FeB-type titanium monosilicide (Pnma), under 5 GPa pressure | MS2 | theoretical electronic band gap: 0.0 eV; vs measured: TiSi (Pnma) at ambient pressure: band gap 0 eV (metallic, no gap)
Re2S2SeTe (P3m1) | PBE+D3(BJ) | atomic volume: 19 Å3/atom
RuNiGe (P6_3/mmc) | rev-vdW-DF2 | theoretical electronic band gap: 0.0 eV
ZnSn5O6 (P4mm) | PBE+D3(BJ) | formation energy per atom: -1.3 eV atom⁻¹
B2NP (P-6m2) | SevenNet-l3i5+D3(BJ) (machine-learned potential) (remark: doubtful: it relaxed to a cell whose proportions differ from the given one's by over 8%; without LO-TO splitting) | highest optical phonon frequency at Γ: 1198 cm⁻¹
KCrS2 (potassium chromium disulfide) (R-3m), spin polarisation off | PBEsol+U | theoretical electronic band gap: 0.0 eV
Sn3Se4S2, sheet | GGA-PBEsol | ionization energy: 6.2 eV
TiSi2O6 (C222), uniaxial strain ∥ [010]: -1.6% | rigid-ion Morse (force field) | strain energy: 1.105 meV per atom | σ_uniaxial (tensile > 0): -1.395 GPa
MoRuN2 (Pnnm) | GGA-PBE | density of states within about 0.2 eV of the Fermi energy: 0.779 states/eV per atom
PdPbBi (I4mm), biaxially strained by +0.5% in the (001) plane | PBE+D3(BJ) | εzz (z normal to the (001) plane): -0.490 %
alpha-quartz silicon dioxide | r2SCAN+D3(BJ)-ATM | static dielectric constant: 5; vs measured: static permittivity 4.5 (quartz, approximate)
TiTaSi2 (Pmm2) | RPBE | density of states within about 0.2 eV of the Fermi energy: 0.548 states/eV per atom | mean carrier speed at the Fermi energy: 4.985 10⁵ m/s
AuTlTe2 (I-4m2), biaxially strained by -2.25% in the (001) plane | MACE-MPA-0 (machine-learned potential) | min. optical phonon freq. at Γ (imag. as negative): 25.80 cm⁻¹
dhcp aluminum (P6_3/mmc), (0001) biaxial strain, ε∥ = +3%, ε⊥ = 0 | CHGNet 0.3.0 (machine-learned potential) | strain energy: 7.745 meV per atom | average in-plane stress (tensile positive): 2.370 GPa
ordered Sb2S1.5Se1.5 (Pm), uniaxial strain ∥ [010]: +1%, transverse dimensions constant | DFT-LDA | hole eff. mass (directional harmonic avg.): 0.939 m₀
Cr3Mn3Zn2C2 (P4mm) | r2SCAN+rVV10 | density of states within about 0.2 eV of the Fermi energy: 0.340 states/eV per atom | degree of spin polarisation around EF: -8.58 % | maximum spin magnetic moment on a single atom: 2.992 Bohr magnetons
MnFePtCo9 (P3m1) | PET-OMat-S (machine-learned potential) | formation energy per atom: 0.0 eV atom⁻¹
TiWO5 (I4mm) | GGA-PBE | theoretical minimum direct energy gap: 0.746 eV
Be3CdS3Se (R3m), fixed Be3ZnS3Se cell | GGA-PBEsol | mean nearest-neighbour distance: 2.114 Å | average of the 4 shortest interatomic distances from the Cd site: 2.470 Å
Ga3PAsSb (Imm2), biaxially strained by +1% in the (001) plane | PET-OMat-S+D3(BJ) (machine-learned potential) | atomic volume: 24 Å3/atom
HfTi2O6 (C2) | GGA-PBE | atomic volume: 22 Å3/atom
Mo (molybdenum) | DFT-LDA | second-order elastic constant C44: 108.3 GPa | VRH Poisson's ratio: 0.312 | polycrystalline P-wave velocity: 6.701 km s⁻¹ | speed of sound (shear waves, polycrystal): 3.505 km s⁻¹ | θD from elastic constants: 472.0 K; vs measured: C44 110 GPa (bcc), Poisson's ratio 0.31 (polycrystal, 295 K), longitudinal speed of sound 6.3 km/s, transverse speed of sound 3350 m/s (bcc), Debye temperature 380 K (bcc, mean value)
half-Heusler YNiSb | SevenNet-l3i5+D3(BJ) (machine-learned potential) | polycrystalline P-wave velocity: 4.715 km s⁻¹ | speed of sound (shear waves, polycrystal): 2.295 km s⁻¹ | θD from elastic constants: 279.4 K
Heusler TiCo2Sn (Fm-3m) | LDA (VWN) (remark: doubtful: the smearing may have much effect on the result) | magnetic moment per atom: 0.4 μB per atom; vs measured: saturation moment per atom 0.48 μB